According to HISS, La2 N4 V1 W1 (P4/mmm, No. 123) (periodic 1/1 multilayer) has a computed band gap of 0.00 eV.

According to HSE06 hybrid DFT, As2 Au3 Cs1 K1 Rb1 (R3m, No. 160) (periodic 1/1 multilayer) has a computed band gap of 1.79 eV.

According to B1WC, Mg2 S1 Se1 (Pca2₁, No. 29) (periodic 2/2 multilayer) has a computed band gap of 3.90 eV.

According to HSE06+D3, a sheet of S1 Sb2 Se2 (parallel-stacked bilayer, Se on top of S) has a computed band gap of 0.70 eV.

According to HSE06 hybrid DFT, In3 Ir4 Pb3 (P2/c, No. 13) (periodic 2/2 multilayer) has a computed band gap of 0.00 eV.

At the HSE06 hybrid DFT level, Ag1 As1 Ga3 P1 Se2 (Pmm2, No. 25) (periodic 3/3 multilayer) shows a computed band gap of 1.28 eV.

At the OFR2 level, Co2 Fe1 Ru1 Sc8 (P422, No. 89) (periodic 1/1 multilayer) shows a computed band gap of 0.00 eV.

At the rVV10 level, a sheet of In1 Sb2 Se1 (parallel-stacked bilayer, Sb on top of Sb) shows a computed band gap of 0.00 eV.

According to BEEF-vdW, 3R-NbS₂ has a computed band gap of 0.00 eV. Experimentally, NbS2 (2H, P63/mmc) has a band gap of 0 eV (a metal, no gap).

At the OFR2 level, Nb3 S1 (Pm-3n, No. 223) shows a computed band gap of 0.00 eV.

At the r2SCAN meta-GGA level, Pt1 W1 (Pmma, No. 51) shows a computed band gap of 0.00 eV.

According to r2SCAN meta-GGA, β-Ti₃Au has a computed band gap of 0.00 eV. Measurements on it find a band gap of 0 eV (A15, a metal, no gap).

At the DFT-LDA level, Au1 Pd1 (Pm-3m, No. 221) (periodic 1/1 multilayer) shows a computed band gap of 0.00 eV.

At the HSE06 hybrid DFT level, C3 Mg2 (C2/m, No. 12) shows a computed band gap of 2.32 eV.

At the HSE06 hybrid DFT level, N2 Sc3 Y3 Zn2 (R-3m, No. 166) (periodic 2/2 multilayer) shows a computed band gap of 0.00 eV.

At the MN12-SX level, Pd1 Pt1 Si1 (P4/nmm, No. 129) shows a computed band gap of 0.00 eV.

According to HSE06 hybrid DFT, Mn1 Rh2 V1 (P4/mmm, No. 123) (periodic 3/3 multilayer) (remark: not the ground state) has a computed band gap of 0.00 eV.

According to HSE06 hybrid DFT, O4 Si1 Sn1 (I-4m2, No. 119) has a computed band gap of 4.05 eV.

At the DFT (PBEsol) level, Fe2 Si1 Zn1 (P4/mmm, No. 123) shows a computed band gap of 0.00 eV.

According to DFT-LDA, Ba2 Br2 C1 N1 P1 (Cm, No. 8) has a computed band gap of 2.64 eV.

According to TM, Fe6RuIr (P-6m2) (1 + 1 superlattice) has a computed band gap of 0.00 eV.

According to vdW-DF-C09, As2 Mo1 (Cmc2₁, No. 36) has a computed band gap of 0.00 eV. As measured, As2 Mo1 (C2/m) has a band gap of 0 eV (a metal, no gap).

According to PBEsol0, Ag2 Cd2 La1 P4 Sc1 (P3m1, No. 156) (periodic 1/1 multilayer) has a computed band gap of 1.68 eV.

At the r2SCAN meta-GGA level, Fe1 Ru1 Ta6 (C2/m, No. 12) (periodic 2/2 multilayer) shows a computed band gap of 0.00 eV.

According to SCAN, NbGeO4 (Cmmm) (1 + 1 superlattice) has a computed band gap of 0.00 eV.

According to HSEsol, SrSe2Te (P-421m) has a computed band gap of 1.73 eV.

According to r2SCAN meta-GGA, M'-YTaO₄ (P2/c, No. 13) has a computed band gap of 4.53 eV. As measured, it has an optical gap of 5.1 eV (at an unstated temperature, from absorption and luminescence, on a powder).

At the r2SCAN meta-GGA level, Ga1 Ge1 Y1 (P2/c, No. 13) (periodic 2/2 multilayer) shows a computed band gap of 0.00 eV.

According to WC, Au1 In1 (P6₃/mmc, No. 194) has a computed band gap of 0.00 eV. In experiments on Au1 In1 (phase not stated), the band gap is 0 eV (a metal, no gap).

According to AM05, Ir2 S1 Se1 Sn2 (Pc, No. 7) (periodic 2/2 multilayer) has a computed band gap of 0.59 eV.

According to HSE06 hybrid DFT, B3 C2 Er1 Gd1 (Amm2, No. 38) (periodic 1/1 multilayer) has a computed band gap of 0.00 eV.

At the r²SCAN+D3(BJ) level, S1 Se6 Te1 Ti4 (Pm, No. 6) shows a computed band gap of 0.00 eV.